Computed values

Crystal & Space group & Case & Theory & Remark & Result & experimental value \\
\hline
TiMnCrO₆ & P312, No. 149 & sheared by +1.2% between the [0001] and [11̄00] axes & hybrid DFT (HSE06) & not the ground state & highest spin magnetic moment among all atomic sites 2.910 μB & - \\
Mo3ReS6Te2 & Imm2 & +1.5% biaxial strain in the (010) plane & DFT (LDA) & - & electronic DOS in a window of about ±0.4 eV centered on the Fermi energy 0.343 states/eV per atom & - \\
AlCl₂Br & C2/m, No. 12 & - & TPSSh & - & calculated E_g 5.83 eV & - \\
In₃Al₂GaN₅As & Cm, No. 8 & ε_[010] = -0.5%, uniaxial & DFT-PBEsol & - & electronic DOS in a window of about ±0.4 eV centered on the Fermi energy 0.093 states/eV per atom; strain energy per atom 0.210 meV per atom; uniaxial normal stress (compression negative) -0.784 GPa & - \\
B₅AlP₅As & P3m1, No. 156 & ε_[112̄0] = -1.5%, uniaxial & PET-OMat-S (machine-learned potential) & - & strain energy per atom 2.524 meV per atom; uniaxial normal stress (compression negative) -4.020 GPa & - \\
MgPb4S4Se & R3m & - & PET-OMAD-S (machine-learned potential) & - & formation energy from the elements -0.69 eV atom⁻¹ & - \\
Zr2Pd2InAs & I-42d & - & DFT (r2SCAN) & - & bulk modulus 130 GPa & - \\
CaTcF₆ & R3̄, No. 148 & - & PET-MAD-S 1.6 (machine-learned potential) & - & polycrystalline shear modulus in the Voigt-Reuss-Hill approximation 21.84 GPa; polycrystalline Young's modulus (Hill) 58.41 GPa; total-energy difference E − E_P312 -5.80 meV per atom; polycrystalline Poisson's ratio ν (Hill average) 0.337; longitudinal acoustic velocity (polycrystalline average) 5.582 km/s; shear sound speed (polycrystalline) 2.765 km/s & - \\
C₂H₆Hg & P2₁/c, No. 14 & - & DD-r²SCANH & - & calculated direct gap E_g,dir 6.583 eV & - \\
ReSTe & F4̄3m, No. 216 & ε_[110] = -1.5%, uniaxial & DFT-PBEsol & - & average volume per atom 20.9 Å^3/atom & unstrained ReSTe (F-43m): volume = 21.11 Å³/atom (296 K, diffraction) \\
Co7Al & Fm-3m & - & WC & - & electronic DOS in a window of about ±0.2 eV centered on the Fermi energy 1.298 states/eV per atom; degree of spin polarisation around E_F -68.42 %; highest spin magnetic moment among all atomic sites 1.645 μB & - \\
RhCu₂Al₄ & C2/m, No. 12 & - & DFT (r2SCAN) & - & average volume per atom 13.8 Å^3/atom & - \\
ZnHgSSe & P3m1 & -3% biaxial strain in the (10-10) plane & DFT-PBEsol & - & unit-cell edge length c 6.485 Å; crystallographic density D_x 6.745 g/cc; mean nearest-neighbour (NN) spacing 2.383 Å; shortest Hg nearest-neighbour distance 2.511 Å; longest Hg bond length in the first coordination shell 2.602 Å; perpendicular strain ε_⊥ along the (101̄0) normal 3.302 % & - \\
SrRh2SiGe & I4mm & - & vdW-DF-cx & doubtful: it includes the strain energy of another functional's geometry & formation energy from the elements -0.86 eV atom⁻¹ & - \\
TaFe₄Hg & F4̄3m, No. 216 & - & DFT-PBEsol & - & net magnetic moment μ 1.02 μB/atom & - \\
C₁₂H₄F₄Cl₂Se₂ & P1̄, No. 2 & - & HSE06+D3 & - & crystallographic density D_x 2.239 g/cc; mean nearest-neighbour (NN) spacing 1.336 Å; lattice parameter a 6.107 Å; lattice parameter b 7.418 Å; unit-cell edge length c 7.986 Å; mean radius of the first coordination shell around the selenium site 1.907 Å & - \\